Computed values

Q: What does SevenNet-l3i5 (machine-learned potential) give for Co2YZn (R3m, #160)?
A: The cell volume per atom is 16.9 A^3/atom.

Q: What does DFT (PBEsol) give for MgPd2Y (P4/mmm, #123)?
A: The cell volume per atom is 18.3 A^3/atom.

Task: estimate the hybrid DFT (HSE06) result for PoY (Fm-3m, #225).
Answer: cell volume per atom 31.4 A^3/atom
Experimentally, it has a volume of 30.53 Å³/atom (diffraction).

Task: estimate the PET-OMat-S (machine-learned potential) result for As2BaMnO8 (C2/m, #12) (remark: not the ground state).
Answer: cell volume per atom 14.8 A^3/atom